Calculated properties

SOGGA11 gives Cu3N (space group Pm-3m) a calculated band gap of 0.00 eV. Experimentally, it has an optical gap of 1.92 eV (anti-ReO3, UV-vis absorption). LAK gives tetragonal MgZnO2 (space group P4/nmm, #129) (4:4 superlattice) a calculated band gap of 2.55 eV. In experiments on MgZnO2 (alloy, P63mc), the band gap is 4.5 eV (film). PBEsol+U predicts that ZnInGaTe4 (space group I-4) has a calculated band gap of 0.95 eV. HSE predicts that NbMoCN (space group R3m) has a calculated band gap of 0.00 eV. DFT-LDA gives tetragonal CdZnGe2As4 (space group I-4, #82) a calculated band gap of 0.00 eV. B3PW91 gives rhombohedral CsNaLiP (space group R3m, #160) (keeping the CsNaLiAs lattice) a calculated band gap of 1.15 eV. DD-r2SCANH gives orthorhombic RbMgCuSe2 (space group Cmme, #67) a calculated band gap of 4.11 eV. GGA-PBEsol gives tetragonal ZnAl2Se4 (space group I-42m, #121) a calculated band gap of 2.02 eV. In the lab, ZnAl2Se4 (I-4) shows a band gap of 3.52 eV (at 13 K, by optical spectroscopy, on a single crystal).